DFT results

InGaP₂ (space group No. 156) was studied in r²SCAN, where its calculated minimum direct band gap equals 1.061 eV. Experimentally, Ga0.5In0.5P (alloy, F-43m) has a band gap of 1.98 eV.
ZrSiGe₂ (space group No. 156) was studied in DFT-LDA (remark: without LO-TO splitting), where its top zone-centre optical mode equals 348 cm^-1.
Within SevenNet-l3i5 (machine-learned potential), Ti₂V₄TaNbSi₈ (space group No. 38) (-1.6% uniaxial deformation along [100]) (remark: doubtful: it relaxed to a cell whose proportions differ from the given one's by over 8%) is found to have a mean atomic volume of 14.4 Å³ per atom.
Ta₂AlGe (space group No. 71) was studied in GGA-PBEsol, where its density of states N(E) averaged over approximately EF ± 0.2 eV equals 0.476 states/eV per atom and its ⟨vF⟩ equals 5.389 10⁵ m/s.
Be₃Cu (space group No. 12) was studied in DFT-LDA, where its minimum first-shell coordination distance d_min of Cu equals 2.234 Å and its largest Cu–ligand distance in the first coordination shell equals 2.672 Å.
Li₂CoCl₄ (space group No. 65) was studied in PET-OMat-S (machine-learned potential), where its minimum optical phonon frequency ω_min at the Γ point (imaginary modes negative) equals 101.7 cm^-1.
Cu (copper) (space group No. 225) was studied in GGA-PBEsol, where its mean atomic volume equals 11.3 Å³ per atom. Experiment gives Cu (Fm-3m) a volume of 11.79 Å³/atom (293 K, diffraction).
Within HSE, a 2D form of Sn₃S₂Se₄ is found to have a calculated electronic band gap of 1.57 eV.
Within GGA-PBE, InGaAlP₃ (space group No. 8) (under an applied pressure of 1 GPa) is found to have a minimum optical phonon frequency ω_min at the Γ point (imaginary modes negative) of 79.27 cm^-1, a mean high-frequency relative permittivity of 9.822 and a long-wavelength index of refraction (isotropic average) of 3.134.
Within WC, L11 NiCu (space group R-3m) (-1% biaxial strain in the (0001) plane) is found to have a ⟨vF⟩ of 3.660 10⁵ m/s and a maximum local spin moment of 0.000 μB.
CaH₂ (calcium hydride) (space group No. 225) was studied in AM05 (remark: without LO-TO splitting), where its top zone-centre optical mode equals 922 cm^-1.
Within PW91, Zn₂SSe (space group No. 115) is found to have a calculated electronic band gap of 1.47 eV.
Hf₃ZrO₈ (space group No. 2) (P1̄ atomic arrangement with 46% mixed pairs) was studied in MACE-MPA-0 (machine-learned potential), where its formation energy per atom equals -3.68 eV atom⁻¹.
WMoO6 (space group P4/mmm) (at 5 GPa) was studied in r²SCAN, where its a-axis lattice constant equals 3.776 Å, its c-axis length equals 7.552 Å, its volumetric mass density equals 5.795 g cm⁻³, its average nearest-neighbor distance equals 1.886 Å, its minimum first-shell coordination distance d_min of W equals 1.888 Å and its largest W–ligand distance in the first coordination shell equals 1.893 Å.
Within DFT-LDA, AuAg3In2 (space group P-6m2) (+1.2% biaxial strain in the (0001) plane) is found to have a density of states N(E) averaged over approximately EF ± 0.2 eV of 0.225 states/eV per atom.
Mn₃InO₆ (space group No. 146) was studied in GGA-PBEsol (remark: not the ground state), where its magnetization M equals 1.20 μB per atom.